When Ni2GaBi (#26) (+2.4% uniaxial strain along [001]) is calculated with GGA-PBEsol, the cell length a is 3.665 Å, the b-axis lattice constant is 5.937 Å, the c-axis lattice parameter is 5.851 Å, the mass per unit volume is 10.33 g cm⁻³, the average nearest-neighbor distance is 2.448 Å and the shortest bond length from Bi to its first coordination sphere is 2.615 Å. We ran GGA-PBE on InGaAl5As7 (#8) (-1% uniaxial strain along [010]) and found that its cell length a is 17.93 Å, its b-axis lattice constant is 4.058 Å, its c-axis lattice parameter is 10.06 Å, its mass per unit volume is 4.135 g cm⁻³, its average nearest-neighbor distance is 2.488 Å and its shortest bond length from Al to its first coordination sphere is 2.465 Å. We ran GGA-PBE on Mn2PAs (#26) (-1.5% biaxial strain in the (001) plane) and found that its magnetic moment is 0.76 μB per atom. We ran PET-OMat-S (machine-learned potential) on Pb3Zr2Te7 (I4/mmm) and found that its volume per atom is 34.8 Å³ per atom. We ran MACE-MPA-0 (machine-learned potential) on Lu3CuS3Te2 (#189) (-1.5% biaxial strain in the (10-10) plane) and found that its energy difference ΔE with respect to the unstrained lattice is -1.501 meV/atom and its average of the two in-plane principal stresses (tension taken as positive) is -0.222 GPa. We ran GGA-PBEsol on Pb2HfTiO6 (#123) (at 6 GPa) and found that its calculated minimum vertical band gap is 1.588 eV. When ScAlAs2 (#123) is calculated with SevenNet-l3i5 (machine-learned potential), the volume per atom is 19.9 Å³ per atom. When a 2D sheet of HfSe2 is calculated with GGA-PBEsol, the average electron effective mass is 0.32 mₑ. When cubic SrSnO3 (#221) is calculated with r²SCAN, the average electron effective mass is 0.23 mₑ. We ran vdW-DF-cx on monoclinic HfO2 (-3% uniaxial strain along [010]) (remark: doubtful) and found that its direction-averaged hole mass mh (harmonic mean) is 2.646 mₑ. We ran GGA-PBEsol on infinite-layer SrFeO2 and found that its magnetic moment is 0.80 μB per atom. Experimentally, ZnS (P63mc) has a = 3.81, c = 12.46 Å (4H). Experimentally, ZnS (phase not stated) has a density of 4.09 g/cm³ (300 K). We ran GGA-PBE on 4H-ZnS (started as P63mc (form 1)) and found that its cell length a is 3.848 Å, its c-axis lattice parameter is 12.60 Å, its mass per unit volume is 4.006 g cm⁻³, its average nearest-neighbor distance is 2.358 Å and its minimum pair distance r_min around Zn sites is 2.357 Å. When rutile-type SiO2 is calculated with GGA-PBE, the energy relative to the P41212 phase is 193.4 meV/atom. When Mg2AuGe (#216) is calculated with r²SCAN, the average DOS within approximately ±0.2 eV of the Fermi level is 0.490 states/eV per atom and the average band velocity magnitude at EF is 8.371 10⁵ m/s. We ran GGA-PBE on Li6Hf2O7 (#15) (+3% biaxial strain in the (001) plane) (remark: doubtful) and found that its direction-averaged hole mass mh (harmonic mean) is 1.496 mₑ. We ran GGA-PBE on TiW5N6 (C2/m) and found that its average DOS within approximately ±0.4 eV of the Fermi level is 0.433 states/eV per atom. We ran PET-OMAD-S (machine-learned potential) on W7Mo (#12) (+2.4% biaxial strain in the (001) plane) and found that its energy difference ΔE with respect to the unstrained lattice is 24.47 meV/atom and its average of the two in-plane principal stresses (tension taken as positive) is 10.27 GPa. When Sc2AlB3N6 (#156) (on the lattice of Ga2AlB3N6) is calculated with rev-vdW-DF2, the average DOS within approximately ±0.4 eV of the Fermi level is 0.324 states/eV per atom. We ran GFN1-xTB (tight binding) on 2H-SiGe and found that its volume per atom is 23.2 Å³ per atom. We ran PBE+D3(BJ) on Ga4TeSeS2 (#156) and found that its elastic tensor component C13 is 10.69 GPa, its elastic tensor component C33 is 40.09 GPa and its elastic tensor component C44 is 9.72 GPa. We ran GGA-PBE on In2AlBi3 (#156) and found that its min. optical phonon freq. at Γ (imag. as negative) is 21.59 cm⁻¹. When LiCaIn2 (#216) is calculated with MACE-MPA-0 (machine-learned potential), the min. optical phonon freq. at Γ (imag. as negative) is 113.0 cm⁻¹. We ran HSE06@PBE on a 2D sheet of Sb2S3 (+0.8% biaxial strain in its plane) and found that its calculated minimum vertical band gap is 2.131 eV. Experimentally, unstrained MoN (P63mc) has a volume of 10.01 Å³/atom (diffraction). When δ2-MoN (-3% uniaxial strain along [1-100]) is calculated with PET-OMAD-S (machine-learned potential), the volume per atom is 9.6 Å³ per atom.